Q: What does GGA-PBEsol give for TiInF6 [R-3]?
A: The lowest q = 0 optical phonon frequency ν_opt (minus sign if imaginary) is 96.81 1/cm.

Q: What does optB88-vdW+U give for SrCrF6 [R-3m]?
A: The magnetic moment per atom is 0.25 Bohr magnetons per atom.

Task: estimate the PET-OMAD-S+D3(BJ) (machine-learned potential) result for NbNO2F6 [C2/m].
Answer: atomic volume 14.8 Å3/atom

Q: What does HSE give for Sc2CoGaGe [C2/m]?
A: The electronic DOS in a window of about ±0.2 eV centered on the Fermi energy is 0.393 states/eV per atom.

Task: estimate the GGA-PBEsol result for RbAg2PS4 [I-42m].
Answer: atomic volume 22.4 Å3/atom

Q: What does r²SCAN+rVV10 give for Ti2Au2AlGa [P-4m2] (remark: doubtful)?
A: The effective mass of electrons is 0.76 mₑ.

Task: estimate the HSE result for Ni6Al5Pb [Cmmm].
Answer: electronic DOS in a window of about ±0.4 eV centered on the Fermi energy 0.275 states/eV per atom

Q: What does PBEsol+DMFT give for PtMn7 [P-6m2] (on the lattice of PtNi7)?
A: The largest screened d-shell local moment in the paramagnetic phase is 0.891 Bohr magnetons, the maximum short-time (τ = 0) d-shell moment is 2.280 Bohr magnetons and the quasiparticle mass enhancement factor m*/mb is 1.716.

Task: estimate the GGA-PBEsol result for Pt6GaGe [I-42m] ((001) biaxial strain, ε = -0.8%).
Answer: electronic DOS in a window of about ±0.2 eV centered on the Fermi energy 0.556 states/eV per atom, strain energy 1.574 meV per atom and mean biaxial stress (tension positive) -1.955 GPa

Task: estimate the BEEF-vdW result for TaS2 [R3m] (at p = 6 GPa).
Answer: electronic DOS in a window of about ±0.2 eV centered on the Fermi energy 0.756 states/eV per atom, mean carrier speed at the Fermi energy 2.729 10⁵ m/s, G_Hill 45.33 GPa, Young's modulus E in the Hill approximation 115.5 GPa, C11 227.8 GPa and C12 80.34 GPa

Q: What does r²SCAN give for Pb2CoWO6 [C2/m]?
A: The electronic DOS in a window of about ±0.2 eV centered on the Fermi energy is 0.337 states/eV per atom, the spin polarization P close to the Fermi level is -100 % and the largest on-site spin moment is 2.705 Bohr magnetons.

Q: What does WC give for InTaP2O8 [C2/m]?
A: The hole conductivity effective mass (directional harmonic mean) is 2.051 mₑ.

Task: estimate the MACE-MPA-0 (machine-learned potential) result for Pb2CoPO6 [Fm-3m].
Answer: G_Hill 40.38 GPa, Young's modulus E in the Hill approximation 110.7 GPa, C11 163.6 GPa, C12 131.7 GPa, C44 73.82 GPa and Voigt-Reuss-Hill Poisson ratio ν_VRH 0.370

Q: What does HSE06+D3 give for CH7N7O4 [Pc] (under biaxial strain of +1.5% in the (001) plane, other dimensions fixed)?
A: The theoretical minimum direct energy gap is 4.082 eV, the strain energy is -0.106 meV per atom and the mean biaxial stress (tension positive) is 0.499 GPa.

Task: estimate the rev-vdW-DF2 result for NdBr3 [Cmcm].
Answer: cell length a 4.126 angstrom, cell length b 12.60 angstrom, c-axis length 9.080 angstrom, density ρ 5.402 g/cm3 and average nearest-neighbour interatomic distance 2.962 angstrom
In the lab, it shows a = 4.11, b = 12.65, c = 9.16 Å (on the paper's own axes) and a density of 5.35 g/cm³ (given as specific gravity).

Q: What does GGA-PBEsol give for NaCrF6 [Fm-3m]?
A: The formation energy per atom is -2.44 eV/atom.

Task: estimate the LDA result for hexagonal Mn3Ge [P6_3/mmc].
Answer: electronic DOS in a window of about ±0.2 eV centered on the Fermi energy 1.567 states/eV per atom, spin polarization P close to the Fermi level -22.23 % and largest on-site spin moment 2.060 Bohr magnetons
Experimentally, Mn3Ge (P63/mmc) has an ordered moment of 2.2 μB (hexagonal, breathing kagome, for Mn, 10 K, polarized neutron diffraction).

Task: estimate the LDA result for C12H12N2O2 [P-1] (at 3 GPa) (remark: doubtful).
Answer: hole conductivity effective mass (directional harmonic mean) 2.278 mₑ

Task: estimate the LDA result for VNi3 [P6_3/mmc] (in the VCu3 lattice).
Answer: magnetic moment per atom 0.00 Bohr magnetons per atom

Q: What does GGA-PBEsol give for Ta5Mo [Cmmm] (at p = 8 GPa)?
A: The electronic DOS in a window of about ±0.2 eV centered on the Fermi energy is 1.075 states/eV per atom.

Q: What does GGA-PBEsol give for NaS [Cmce] (strained +0.75% in shear between [100] and [010]) (remark: doubtful: it relaxed to a cell whose proportions differ from the given one's by over 8%)?
A: The hole conductivity effective mass (directional harmonic mean) is 1.399 mₑ, the strain energy is 0.052 meV per atom and the shear stress is 0.133 GPa.

Task: estimate the r²SCAN+D3(BJ) result for PbHgZn2Te4 [P3m1].
Answer: effective mass of electrons 0.47 mₑ

Task: estimate the B1WC result for Ag3AlGa2S6 [P31c] (uniaxial strain ε = +0.8% along [11-20]).
Answer: theoretical minimum direct energy gap 2.272 eV

Q: What does MACE-MPA-0+D3(BJ) (machine-learned potential) give for ferroelectric thiourea (CH4N2S)?
A: The atomic volume is 10.7 Å3/atom.

Q: What does r²SCAN give for Nb3TiSi2Sn2 [P3m1]?
A: The cell length a is 3.631 angstrom, the c-axis length is 13.35 angstrom, the density ρ is 6.757 g/cm3 and the average nearest-neighbour interatomic distance is 2.592 angstrom.

Task: estimate the PBE0 result for SnGe2Si5 [Pmm2].
Answer: theoretical minimum direct energy gap 1.610 eV

Q: What does GGA-PBEsol give for Cr2FeNi3 [P4/mmm] (remark: without LO-TO splitting)?
A: The ω_max(Γ) is 303 1/cm.

Q: What does GGA-PBEsol give for BaRuPF [P4/nmm]?
A: The electronic DOS in a window of about ±0.2 eV centered on the Fermi energy is 0.287 states/eV per atom.

Q: What does HSE give for CaAgTeF [P4/nmm]?
A: The formation energy per atom is -2.02 eV/atom.

Q: What does HSE06+D3(BJ) give for C5H3At2N [Fmm2]?
A: The formation energy per atom is 0.11 eV/atom.

Task: estimate the GGA-PBEsol result for Ba2HgAsBi [Cmc2_1].
Answer: formation energy per atom -0.85 eV/atom

Task: estimate the rVV10 result for SnHfSSe3 [Pm].
Answer: G_Hill 15.48 GPa, Young's modulus E in the Hill approximation 39.41 GPa and Voigt-Reuss-Hill Poisson ratio ν_VRH 0.273